r²SCAN+U gives Al2VO4 (space group Cmcm) a maximum magnetic moment on an individual atom of 2.09 μB.

In experiments on BaFe2Se4 (I4/m), the ordered moment is 2.09 μB (for Fe, at 2 K, by neutron diffraction, on a powder). r2SCAN meta-GGA gives BaFe<sub>2</sub>Se<sub>4</sub> (space group I422) a maximum magnetic moment on an individual atom of 3.37 μB, a saturation magnetization of 0.00 T and an energy change from FM to the most stable non-FM ordering of -535.3 meV per magnetic atom.

r2SCAN meta-GGA gives SrMn2Ge (space group Cmcm) a maximum magnetic moment on an individual atom of 4.13 μB, a saturation magnetization of 0.00 T, a magnitude of the spin polarisation P at the Fermi energy of 0.00 % and an energy change from FM to the most stable non-FM ordering of -213 meV per magnetic atom.

r²SCAN+U predicts that Ni<sub>2</sub>WO<sub>6</sub> (space group P312) has a maximum magnetic moment on an individual atom of 1.70 μB, a saturation magnetization of 0.25 T and an energy change from FM to the most stable non-FM ordering of 2 meV per magnetic atom.

r2SCAN meta-GGA predicts that V2Rh5Ga2Al (space group R-3m) has a maximum magnetic moment on an individual atom of 1.64 μB, a saturation magnetization of 0.00 T, a magnitude of the spin polarisation P at the Fermi energy of 0.00 % and an energy change from FM to the most stable non-FM ordering of -21 meV per magnetic atom.

Measurements on Cr2O3 (R-3c) find an ordered moment of 2.48 μB (for Cr, spherical neutron polarimetry). r²SCAN+U predicts that chromium sesquioxide (Cr<sub>2</sub>O<sub>3</sub>) (space group Ia-3) has a maximum magnetic moment on an individual atom of 2.49 μB, a saturation magnetization of 1.39 T and an energy change from FM to the most stable non-FM ordering of 4.9 meV per magnetic atom.

DFT (PBEsol) predicts that Mg<sub>6</sub>Co<sub>5</sub>Zn (space group Imma) has a maximum magnetic moment on an individual atom of 1.47 μB, a saturation magnetization of 0.29 T, a magnitude of the spin polarisation P at the Fermi energy of 44 % and an energy change from FM to the most stable non-FM ordering of 6 meV per magnetic atom.

r²SCAN+rVV10 gives CuRuO<sub>4</sub> (space group P2/c) a maximum magnetic moment on an individual atom of 1.02 μB, a saturation magnetization of 0.20 T and a magnitude of the spin polarisation P at the Fermi energy of 99 %.

r²SCAN+U gives Zn<sub>2</sub>Ti<sub>2</sub>O<sub>5</sub> (space group Cm) (remark: the magnetic order is undecided) a maximum magnetic moment on an individual atom of 0.59 μB, a saturation magnetization of 0.00 T, a magnitude of the spin polarisation P at the Fermi energy of 2 % and an energy change from FM to the most stable non-FM ordering of -1 meV per magnetic atom.

r2SCAN meta-GGA predicts that CrRuAl<sub>3</sub> (space group P4mm) has a maximum magnetic moment on an individual atom of 3.17 μB, a saturation magnetization of 0.17 T, a magnitude of the spin polarisation P at the Fermi energy of 37 % and an energy change from FM to the most stable non-FM ordering of -92.6 meV per magnetic atom.

r2SCAN meta-GGA predicts that YSc<sub>2</sub>Ge (space group Cmcm) (remark: the magnetic order is undecided) has a maximum magnetic moment on an individual atom of 0.16 μB, a saturation magnetization of 0.10 T and a magnitude of the spin polarisation P at the Fermi energy of 25 %.

r²SCAN+U gives BaCuFeO3 (space group P4/nmm) a maximum magnetic moment on an individual atom of 3.72 μB, a saturation magnetization of 0.00 T and an energy change from FM to the most stable non-FM ordering of -144 meV per magnetic atom.

r²SCAN+rVV10 gives Mn<sub>2</sub>Zn<sub>3</sub>Sb<sub>4</sub> (space group R3m) a maximum magnetic moment on an individual atom of 3.89 μB, a saturation magnetization of 0.00 T, a magnitude of the spin polarisation P at the Fermi energy of 0.00 % and an energy change from FM to the most stable non-FM ordering of -23 meV per magnetic atom.

r²SCAN+rVV10 predicts that PtO(SeO<sub>4</sub>) (space group I-4) (remark: the magnetic order is undecided) has a maximum magnetic moment on an individual atom of 0.30 μB, a saturation magnetization of 0.00 T, a magnitude of the spin polarisation P at the Fermi energy of 0.00 % and an energy change from FM to the most stable non-FM ordering of -3 meV per magnetic atom.

r2SCAN meta-GGA gives MoMnGe (space group Pnma) a maximum magnetic moment on an individual atom of 3.28 μB, a saturation magnetization of 0.00 T, a magnitude of the spin polarisation P at the Fermi energy of 0.00 % and an energy change from FM to the most stable non-FM ordering of -113 meV per magnetic atom.

r²SCAN+U gives CaMnO(SeO<sub>3</sub>) (space group R-3) a maximum magnetic moment on an individual atom of 3.95 μB, a saturation magnetization of 0.00 T and an energy change from FM to the most stable non-FM ordering of -42 meV per magnetic atom.

r²SCAN+rVV10 predicts that Fe2CO2F6 (space group Ima2) has a maximum magnetic moment on an individual atom of 4.00 μB, a saturation magnetization of 0.00 T and an energy change from FM to the most stable non-FM ordering of -120.1 meV per magnetic atom.

r2SCAN meta-GGA gives AlIrO<sub>3</sub> (space group P2<sub>1</sub>/c) (remark: the magnetic order is undecided) a maximum magnetic moment on an individual atom of 0.06 μB, a saturation magnetization of 0.02 T, a magnitude of the spin polarisation P at the Fermi energy of 2 % and an energy change from FM to the most stable non-FM ordering of 0.0 meV per magnetic atom.

r2SCAN meta-GGA gives K<sub>2</sub>MoCrAs<sub>2</sub> (space group P-6) (remark: the magnetic order is undecided) a maximum magnetic moment on an individual atom of 2.85 μB, a saturation magnetization of 0.05 T, a magnitude of the spin polarisation P at the Fermi energy of 24 % and an energy change from FM to the most stable non-FM ordering of -11 meV per magnetic atom.

r2SCAN meta-GGA predicts that CsFeMoO5 (space group Pnna) has a maximum magnetic moment on an individual atom of 3.47 μB, a saturation magnetization of 0.00 T and an energy change from FM to the most stable non-FM ordering of -376 meV per magnetic atom.

r2SCAN meta-GGA predicts that ZrMo<sub>2</sub>O<sub>6</sub> (space group P-31m) (remark: the magnetic order is undecided) has a maximum magnetic moment on an individual atom of 0.84 μB, a saturation magnetization of 0.00 T and a magnitude of the spin polarisation P at the Fermi energy of 0.00 %.

r²SCAN+U predicts that Na<sub>2</sub>CuO<sub>2</sub> (space group C2/m) has a maximum magnetic moment on an individual atom of 0.62 μB, a saturation magnetization of 0.00 T and an energy change from FM to the most stable non-FM ordering of -9.8 meV per magnetic atom.

r²SCAN+U+rVV10 gives TlNiInI<sub>6</sub> (space group P-1) (remark: the magnetic order is undecided) a maximum magnetic moment on an individual atom of 1.52 μB, a saturation magnetization of 0.06 T and an energy change from FM to the most stable non-FM ordering of -1 meV per magnetic atom.

r2SCAN meta-GGA predicts that NbMnBe<sub>2</sub> (space group R-3m) has a maximum magnetic moment on an individual atom of 3.04 μB, a saturation magnetization of 0.00 T and a magnitude of the spin polarisation P at the Fermi energy of 0.00 %.